Simulation summary

crystal	symmetry	system	method	remark	phonon-limited in-plane resistivity ρ_ab at room temperature [μΩ-cm]	c-axis ρ_e-ph at room temperature [μΩ-cm]	λ	electronic mean free path ℓ at room temperature [nm]	experimental value
gamma-molybdenum monocarbide	-	at 5 GPa	DFT (PBEsol)	-	6.851	8.013	0.171	24.31	MoC (fcc, Fm-3m) at ambient pressure: resistivity = 49 μΩ cm; MoC (hexagonal) at ambient pressure: resistivity = 50 μΩ cm; MoC (phase not stated) at ambient pressure: electron–phonon coupling constant = 0.67
AlRu	P63/mmc	on the lattice of AlCu	DFT (r2SCAN)	-	22.25	4.558	0.392	6.733	unstrained AlRu (Pm-3m): resistivity = 14.3 μΩ cm (polycrystal, 300 K, van der Pauw)
InAlP2	R-3m	-	DFT (PBEsol)	-	53.84	38.24	1.116	2.833	-
AlAg	P3m1	-	DFT (PBEsol)	-	8.740	9.541	0.418	14.53	-
B32 lithium aluminide	-	+3% [111] uniaxial strain	DFT (r2SCAN)	-	35.66	27.54	0.237	16.82	unstrained LiAl (NaTl type, Fd-3m): resistivity = 10 μΩ cm (approximate value)
face-centered cubic aluminum	-	+2% [001] uniaxial strain	DFT (r2SCAN)	-	2.173	2.134	0.381	26.76	unstrained Al (Fm-3m): resistivity = 2.7 μΩ cm, resistivity = 2.65 μΩ cm (polycrystal, 293 K, handbook value), electron–phonon coupling constant = 0.38 (by McMillan's formula)
rock-salt lanthanum antimonide	Fm-3m	under biaxial strain of -1% in the (001) plane	DFT (PBEsol)	doubtful	33.91	37.01	0.082	27.70	-
TiP-type zirconium monoarsenide	-	+2% equibiaxial strain in (0001), other strain components zero	DFT (PBEsol)	-	31.66	49.11	0.212	8.176	unstrained ZrAs (P63/mmc): resistivity = 393 μΩ cm (powder, 300 K, four-lead)
Ti2Ga	P63/mmc	-	DFT (r2SCAN)	-	97.06	36.01	0.684	1.984	-
HfNbC2	P4/mmm	with the lattice vectors of TaNbC2	DFT (PBEsol)	-	16.05	11.50	0.526	7.448	-
hexagonal close-packed lithium metal	-	-1.5% [0001] uniaxial strain	DFT (r2SCAN)	-	9.293	9.045	0.375	11.47	unstrained Li (Im-3m): resistivity = 8.55 μΩ cm (273 K, conductivity); unstrained Li (phase not stated): electron–phonon coupling constant = 0.41 (empirical, from tunnelling, Tc and specific heat)
D022 tantalum trialuminide	-	-	DFT (r2SCAN)	doubtful	22.66	23.73	0.107	34.13	resistivity = 141.9 μΩ cm
MoP	P-6m2	at 4 GPa	DFT (r2SCAN)	-	11.76	8.558	0.274	11.23	-
1T-palladium ditelluride	-	at 1 GPa	DFT (PBEsol)	doubtful: the k-mesh, or the interpolation on it, may be too coarse	15.86	19.25	0.538	8.389	PdTe2 (CdI2-type trigonal, P-3m1) at ambient pressure: resistivity = 36.8 μΩ cm (single crystal, in the basal plane, 300 K, four-probe resistivity); PdTe2 (P-3m1) at ambient pressure: resistivity = 23 μΩ cm (single crystal, 295 K, electrical transport), electron–phonon coupling constant = 0.59 (polycrystal, by McMillan's formula, McMillan formula with mu* = 0.13)
hcp zinc	P63/mmc	+2.4% equibiaxial strain in (0001), other strain components zero	DFT (r2SCAN)	-	8.955	7.268	0.554	12.31	unstrained Zn (P63/mmc): resistivity = 6 μΩ cm (along c, heading says room temperature, text says near 0 C), electron–phonon coupling constant = 0.38 (by McMillan's formula, from measured Tc with mu* = 0.13); unstrained Zn (hcp, P63/mmc): resistivity = 5.83 μΩ cm (in the basal plane, 298 K)
strontium digallide (SrGa2)	P6/mmm	-	DFT (PBEsol)	-	24.75	56.97	0.380	6.950	-
copper dialuminide (CuAl2)	P-3m1	-	DFT (r2SCAN)	-	4.097	7.911	0.266	22.46	CuAl2 (I4/mcm): resistivity = 6.5 μΩ cm (295 K); CuAl2 (θ, body-centred tetragonal, I4/mcm): resistivity = 7 μΩ cm (293 K)
Ti2NbCN2	I4/mmm	with the lattice vectors of Ti2VCN2	DFT (PBEsol)	-	8.712	22.33	0.457	7.840	-
rock-salt scandium monosulfide	Fm-3m	+2.4% [001] uniaxial strain	DFT (PBEsol)	doubtful	32.79	47.81	1.027	2.489	unstrained ScS (Fm-3m): resistivity = 20 μΩ cm (300 K); unstrained ScS (rocksalt, Fm-3m): electron–phonon coupling constant = 0.61 (ceramic, by McMillan's formula, specific heat with McMillan formula)
ZrNbN	P3m1	on the lattice of ZrWN	DFT (r2SCAN)	-	26.56	18.66	0.237	11.57	-
rutile osmium dioxide	-	-	DFT (PBEsol)	-	29.13	33.76	0.525	6.648	resistivity = 30.7 μΩ cm (295 K), resistivity = 60 μΩ cm (300 K)
B2 ScAg	Pm-3m	under uniaxial strain of +3% in the [001] direction, other dimensions fixed	DFT (r2SCAN)	-	20.74	20.94	0.400	5.064	-
TaN	P-62m	-	DFT (r2SCAN)	-	11.08	11.49	0.115	33.71	resistivity = 128 μΩ cm (ε)
hexagonal rhenium diboride	-	at 16 GPa	DFT (PBEsol)	-	10.21	2.366	0.208	20.81	-